First-principles data

[DFT-PBE] cubic barium zirconium oxide: volume = 15.1 Å³/atom [expt.: volume = 14.73 Å³/atom (diffraction)]
[PET-MAD-S 1.6 (machine-learned potential)] ZrTaC₂ (No. 25): volume = 12.5 Å³/atom
[DFT (LDA)] InGaAsP (Pmm2): volume = 23.5 Å³/atom
[PET-OMat-S (machine-learned potential)] Sb₂GaP₂As (No. 156): volume = 30.0 Å³/atom
[MACE-MPA-0 (machine-learned potential)] WGa₄ (No. 71) (remark: doubtful: it relaxed to a cell whose proportions differ from the given one's by over 8%): volume = 17.1 Å³/atom
[DFT-PBEsol] NaCdBO3 (C2/c): volume = 11.9 Å³/atom
[DFT-r2SCAN] AgAuSn₆Bi₂ (No. 3): volume = 26.9 Å³/atom
[DFT (LDA)] HCrO₂ (No. 63): volume = 8.1 Å³/atom [expt.: HCrO2 (Pmn21): volume = 7.82 Å³/atom (diffraction)]
[SevenNet-l3i5 (machine-learned potential)] Pb₄Sb₂O (No. 139): volume = 29.3 Å³/atom
[DFT-PBE] tetragonal lead(II) titanate (No. 99), uniaxial strain ∥ [001]: -0.8%: volume = 14.0 Å³/atom [expt.: unstrained PbTiO3 (P4mm): volume = 12.62 Å³/atom (298 K, diffraction)]
[LAK] cubic double perovskite MgSr2TeO6 (Fm-3m): volume = 12.6 Å³/atom
[PET-MAD-S 1.6 (machine-learned potential)] GeSi₃O₈ (No. 12): volume = 8.2 Å³/atom
[PET-OMAD-S+D3(BJ) (machine-learned potential)] TaVSe₅ (No. 6): volume = 25.0 Å³/atom
[DFT-PBE] A15 Ti3Ir (Pm-3n), -3% biaxial strain in the (111) plane: volume = 15.5 Å³/atom [expt.: unstrained Ti3Ir (Pm-3n): volume = 15.71 Å³/atom (diffraction)]
[DFT-r2SCAN] PbSe2O5 (P21/c), -1.5% uniaxial strain along [010]: volume = 15.8 Å³/atom [expt.: unstrained PbSe2O5 (P21/c): volume = 15.58 Å³/atom (295 K, diffraction)]
[DFT-PBE] calcium dihydride (No. 129), at a pressure of 16 GPa: volume = 9.6 Å³/atom [expt.: CaH2 (Pnma) at ambient pressure: volume = 12.23 Å³/atom (293 K, diffraction)]
[DFT-PBEsol] SnSiO₄ (No. 4): volume = 14.7 Å³/atom
[PBE+U] EuCu9Si4 (I4/mcm): volume = 13.8 Å³/atom
[SevenNet-l3i5 (machine-learned potential)] Ge₃Si₃N₈ (No. 5), (010) biaxial strain, ε = +1.2%: volume = 10.8 Å³/atom
[DFT-PBE] AuPb2Ga2 (Aea2): volume = 24.7 Å³/atom
[MACE-MPA-0+D3(BJ) (machine-learned potential)] Li₂BiNbO₆ (No. 148): volume = 11.6 Å³/atom
[PBE+U] MnGaAl₃O₇ (No. 67): volume = 12.4 Å³/atom
[SevenNet-l3i5 (machine-learned potential)] BiAlPAs (Pmm2): volume = 28.2 Å³/atom
[DFT-PBE] PdNi₃Si₂ (No. 164), at a pressure of 1.5 GPa: volume = 11.8 Å³/atom